When Zn4P6N12S in I-43m is calculated with HSE06, the calculated energy band gap is 5.85 eV.

When Xe in P63/mmc is calculated with RS-DDH, the calculated energy band gap is 9.88 eV. As measured, Xe (solid, Fm-3m) has a band gap of 9.33 eV.

When Zr3Al4 in Immm is calculated with PBEsol, the calculated energy band gap is 0.00 eV.

When MnAgIn2Te4 in I-42m is calculated with PBEsol+DMFT, the calculated energy band gap is 0.00 eV.

When In2Ga2Sb3As in R3m is calculated with vdW-DF-C09, the calculated energy band gap is 0.00 eV.

When Ti3Pd2Ni2P4 in Pm (lattice fixed to that of Zr3Pd2Ni2P4) is calculated with HSEsol, the calculated energy band gap is 0.00 eV.

We ran GW (G0W0@r²SCAN) on Ba4AsTe2I in I4/mmm (on the lattice of Ba4SbTe2I) and found that its calculated energy band gap is 1.77 eV.

We ran LDA on 1T-TiSe2 in P-3m1 (uniaxially strained by -0.75% along [11-20]) and found that its calculated energy band gap is 0.00 eV. In experiments on unstrained TiSe2 (1T, normal state (1x1x1), P-3m1), the band gap is 0.08 eV (300 K, ARPES).